crystal	symmetry	case	method	remark	result	experiment
(11-20) Al2InP2As surface	P3m1, no. 156	8.0 Å film	HSE06@PBE	-	calculated bandgap 1.87 eV	-
Al2ZnP2I2	Fmm2, no. 42	nanosheet, 2 layers	PBE+D3(BJ)	-	cleavage energy 0.35 J/m2	-
L10 FePt	P4/mmm, no. 123	-	PBE	-	density of states within about 0.2 eV of the Fermi energy 0.626 states/eV per atom; mean carrier speed at the Fermi energy 5.194 10⁵ m/s; degree of spin polarisation around E_F -35.63 %; highest spin magnetic moment among all atomic sites 2.900 Bohr magnetons	ordered moment 2.8 μB (for Fe, by neutron diffraction, on a bulk sample)
germanium(II) sulfide	-	nanosheet	PBE0@PBE	-	CBM depth below vacuum 2.74 eV	-
LiCuO2	C2/m	(100) surface, 10.0 Å film	PBEsol	doubtful	calculated E_g (direct) 0.627 eV	-
WTiC2 (tungsten titanium carbide)	P-6m2, no. 187	neutral Ti-on-W antisite (TiW), 32-atom cell	PBEsol	-	density of states within about 0.4 eV of the Fermi energy 0.361 states/eV per atom	-
FeRu intermetallic	P4/mmm, no. 123	(110) surface plane, 7.3 Å film	LDA	doubtful	density of states within about 0.2 eV of the Fermi energy 1.554 states/eV per atom	-
ditantalum pentoxide	-	(010) thin film, about 13 Å thick, with S for the outermost O	PBEsol	-	work function φ 4.24 eV	-
Nb3W3C5 (niobium tungsten carbide)	Cm, no. 8	-	PET-MAD-S 1.6 (machine-learned potential)	-	formation energy from the elements -0.29 eV/atom	-
TiVSi4	Amm2	-	PBE	-	unit-cell parameter a 3.569 Å; b lattice parameter 3.485 Å; c-axis lattice parameter 13.23 Å; calculated density 4.262 g/cc; avg. NN distance r_NN 2.484 Å; minimum nearest-neighbour distance 2.397 Å	-
(010) Cd2MgC3N6 surface	C2/m, no. 12	10.3 Å film	r²SCAN	-	avg. NN distance r_NN 1.480 Å; z_max − z_min of the slab's atomic positions 8.499 Å; minimum nearest-neighbour distance 1.226 Å	-
GeSiN2O	Cc, no. 9	-	PBEsol	-	unit-cell parameter a 9.173 Å; b lattice parameter 5.658 Å; c-axis lattice parameter 5.004 Å; calculated density 3.702 g/cc; avg. NN distance r_NN 1.708 Å; conventional unit-cell parameter β 90.75 deg	-